At the DFT (r2SCAN) level, ZnRh2O5 (Pnma) shows an atomic volume of 11 Å3/atom.
According to r2SCAN+rVV10, CoAu2Te5 (P-3m1) has an atomic volume of 25 Å3/atom.
At the DFT (r2SCAN) level, LaAgRuO4 (Pmc2_1) shows an atomic volume of 14 Å3/atom.
According to r2SCAN+rVV10, Hf2GeO5 (P2_1/c) (no spin) has an atomic volume of 12 Å3/atom.
According to r2SCAN+U, NiGaF5 (I-42d) has an atomic volume of 11 Å3/atom.
Experimentally, Sr2Co2O5 (Ima2) has a volume of 13.36 Å³/atom (diffraction). At the r2SCAN+U level, Sr2Co2O5 (Pnma) shows an atomic volume of 13 Å3/atom.
As measured, Zn3TeO6 (C2/c) has a volume of 11.32 Å³/atom (293 K, diffraction). At the DFT (r2SCAN) level, trizinc tellurate (C2) shows an atomic volume of 12 Å3/atom.
According to DFT (r2SCAN), MoRh2Cu (P2/m) has an atomic volume of 14 Å3/atom.
According to DFT (r2SCAN), BaGa2TiO6 (R3m) has an atomic volume of 12 Å3/atom.
At the DFT (r2SCAN) level, ZrGaSi2 (Pmma) shows an atomic volume of 18 Å3/atom.
At the DFT (r2SCAN) level, MnAlSn (Cmcm) shows an atomic volume of 18 Å3/atom.
According to r2SCAN+rVV10, WOI2 (R-3) has an atomic volume of 28 Å3/atom.